Calculated properties

With r2SCAN+U, we obtain for Ca2VO3 in C2/m, monoclinic (temperature: 300, grain: 20) (remark: without scattering by spins) a maximum directional κL at 300 K from the r2SCAN+U phonon Boltzmann transport equation of 21.58 W/mK, an average lattice thermal conductivity of the isotopically pure crystal at 300 K (BTE, r2SCAN+U) of 20.62 W/mK, a κph,a (300 K, r2SCAN+U BTE) of 21.50 W/mK, a b-axis lattice thermal conductivity κl at T = 300 K from Boltzmann transport theory at the r²SCAN+U level of 19.78 W/mK and a c-axis lattice thermal conductivity at 300 K from the Boltzmann transport equation with r2SCAN+U of 20.13 W/mK.
Calculations on MnSnF6 in R-3, rhombohedral with DFT (r2SCAN) yield a maximum zone-center phonon frequency without the nonanalytic correction of 585 cm-1, a fraction of the total IR intensity in the strongest line of 38 %, a maximum IR mode intensity of 717 km/mol per formula unit, a volume-normalized sum of all IR mode intensities of 16.48 km/mol per Å³ and a wavenumber of the most intense infrared absorption band of 547 cm-1.
Calculations on the (321) Nb6AlSn surface in Pm-3, cubic with DFT (r2SCAN) yield a surface energy per unit area of 2.16 J/m².
Calculations on Cu2MgSiTeSe3 in Cm, monoclinic with Boltzmann equation in r2SCAN yield a wave-like tunneling fraction of the lattice thermal conductivity at 300 K calculated with r2SCAN of 2.31 %, a κL,max/κL,min at 300 K (r2SCAN, BTE) of 1.17, a minimum over directions of the lattice thermal conductivity κl at 300 K from r2SCAN Boltzmann transport of 4.08 W/mK, a mean relative phonon linewidth at 300 K (r2SCAN) of 2.2 % and an average lattice thermal conductivity at 300 K from the Boltzmann transport equation with r2SCAN of 4.37 W/mK.
With DFT (r2SCAN), we obtain for the (310) MnCo surface in Pm-3m, cubic a surface energy per unit area of 2.33 J/m².
Calculations on La7Sn3N2 in Cmmm, orthorhombic with DFT (r2SCAN) yield a formation enthalpy of -1.08 eV atom⁻¹.
Calculations on Ca2LaGa4 in Immm, orthorhombic with DFT (r2SCAN) yield a shear modulus μ of 37 GPa and an E-modulus of 89 GPa.
With DD-r2SCANH with spin-orbit coupling, we obtain for SrGa2Sb2O7 in R32 a DD-r2SCANH minimum direct gap minus fundamental gap of 0.32 eV.
Calculations on the (10-12) PbSc3N2 surface in P63/mmc, hexagonal with DFT (r2SCAN) yield a WF of 3.13 eV.
In the lab, CdO (Fm-3m) shows a cohesive energy of 148 kcal/mol, or 3.21 eV per atom. In the lab, CdO (halite, Fm-3m) shows a density of 8.27 g/cm³ (calculated from molar volume). With DFT (r2SCAN), we obtain for wurtzite CdO a calculated density of 6.56 g/cm³ and a cohesive energy (E_coh) of 3.13 eV atom⁻¹.
Calculations on Sc6BeTe2 in P-62m, hexagonal with r2SCAN+rVV10 yield an atomic volume of 21.6 Å³ per atom.
With DFT (r2SCAN), we obtain for Sc4ZrN4 in R-3m a formation enthalpy of -1.90 eV atom⁻¹.
In experiments on ZnSnP2 (I-42d), the thermal conductivity is 4.2 W/(m K) (polycrystal, 300 K, flash thermal diffusivity). Calculations on chalcopyrite-type ZnSnP2 (temperature: 300) with Boltzmann equation in the hybrid HSE06 yield an average lattice thermal conductivity at 300 K (HSE06) of 37.67 W/mK, a smallest principal value of the HSE06 BTE lattice thermal conductivity tensor at 300 K of 37.06 W/mK, a ratio of largest to smallest principal lattice thermal conductivity at 300 K from the phonon Boltzmann equation at the HSE06 level of 1.05, a mean frequency-normalised phonon linewidth at 300 K from HSE06 Boltzmann transport of 0.36 % and an off-diagonal fraction κOD/κL at 300 K from phonon Boltzmann transport at the HSE06 level of 0.54 %.
With DFT (r2SCAN), we obtain for Re4As5S4 in F-43m, cubic a magnetization M of 0.00 μ_B/atom.
With DFT (r2SCAN), we obtain for perovskite CaSnO3 a formation enthalpy of -2.50 eV atom⁻¹.
Calculations on mullite-type Bi2Ga2Al2O9 with hybrid DFT (HSE06) yield an atomic volume of 12.4 Å³ per atom.